First-principles data

Calculations on tetragonal Cu3Hf8Y2Ca3SrTe6 (space group I4/mmm) (compare: mixture) with LDA yield a DFT-LDA bandgap Eg of 0.00 eV. Calculations on tetragonal Pd3LaSi (space group P4/nmm) with r2SCAN yield a magnetic moment of 0.00 μ_B/atom. With r2SCAN, we obtain for a trigonal Hf4AsN4Te(0001) slab (space group P-3m1) a γ_surf of 0.57 J/m^2. Calculations on Rb2SnTe3 (space group C2/m) with a learned potential, on slabs that it relaxed and DFT didn't yield an area-weighted surface energy of the Wulff shape (MLIP-relaxed slabs, no DFT relaxation) of 0.18 J/m^2, an area fraction of the dominant facet family in the Wulff shape (MLIP-relaxed slabs, no DFT relaxation) of 41 %, a flatness of the equilibrium crystal shape from slabs relaxed with a machine-learning potential rather than DFT of 1.4, an elongation of the equilibrium crystal shape from slabs relaxed with a machine-learned potential rather than DFT of 1.3 and a sphericity of the equilibrium crystal shape from slabs relaxed with a machine-learning potential rather than DFT of 0.87. Calculations on NiV2O6 (space group P2/m) with r2SCAN+U (remark: the magnetic order is undecided) yield a maximum local moment m_max of 1.68 μ_B, a saturation magnetisation μ_0M_s of 0.21 T and an energy of the lowest non-ferromagnetic order relative to the ferromagnetic state of 0.0 meV per magnetic atom. With r2SCAN, we obtain for monoclinic Cu5Ba2Si2 (space group C2/m) a density of 5.40 g cm⁻³, a ΔE vs. competing phases of 153 meV per atom, a cohesive energy (E_coh) of 3.76 eV/atom and an electronic density of states at the Fermi level N(EF) of 0.48 per eV per atom. Calculations on orthorhombic Na2SiTeSe2 (space group Cmc2_1) with r2SCAN yield a magnetic moment of 0.00 μ_B/atom. With r2SCAN, we obtain for orthorhombic Co3NaO6 (space group Cmcm) a calculated bandgap of 0.00 eV. Calculations on SrAl2Te4 (space group I422) with HSE06 yield a calculated bandgap of 2.15 eV. Calculations on AlSi2B4O5N4(OH) (space group P-1) with r2SCAN yield a mean atomic volume of 10.1 Å^3/atom. With r2SCAN, we obtain for a hexagonal ZrMgS2(0001) slab (space group P6_3/mmc) (remark: may be polar) a γ_surf of 1.45 J/m^2. With r2SCAN, we obtain for orthorhombic SnAl2BeN4 (space group Pmn2_1) a magnetic moment of 0.00 μ_B/atom. Calculations on Ga7Ge9Te8 (space group R3m) with LDA yield a mean atomic volume of 26.5 Å^3/atom. Calculations on triclinic CaGe2O5 with HSE06 yield a mean atomic volume of 11.4 Å^3/atom. Measurements on it find a volume of 11.35 Å³/atom (diffraction). Calculations on MgZnSiO4 (space group P4122) with HSE06 yield a calculated smallest direct gap of 5.82 eV, a density of 4.53 g cm⁻³ and a ΔE vs. competing phases of 71 meV per atom. With r2SCAN+rVV10, we obtain for hexagonal Ta2AgS4 (space group P6_3/mmc) a mean atomic volume of 19.7 Å^3/atom. With r2SCAN, we obtain for the (101) surface of YWC2 (space group Pnma) (slab: large) a H adsorption energy (r2SCAN) of -1.25 eV. Calculations on a cubic Pd2Pb2O7(111) slab (space group Fd-3m) with RPBE yield a RPBE adsorption energy of Cl of 0.04 eV. With r2SCAN, we obtain for monoclinic Ti12CuN10 (space group P2/m) a magnetic moment of 0.00 μ_B/atom. Calculations on a triclinic Al7GaLa7PbO24(112) slab (space group P1) with r2SCAN yield a γ_surf of 1.40 J/m^2. Calculations on tetragonal GaFe2W2Sb (space group I-42d) with r2SCAN+rVV10 yield a mean atomic volume of 15.5 Å^3/atom. With r2SCAN, we obtain for a monoclinic NbBiO4(121) slab (space group C2/c) a γ_surf of 0.54 J/m^2. With r2SCAN, we obtain for rhombohedral Ti15Sr16PoO48 (space group R-3) a mean atomic volume of 12.2 Å^3/atom. Calculations on trigonal YI2 (space group P-3m1) with r2SCAN+rVV10 yield an E_f of -1.42 eV/atom.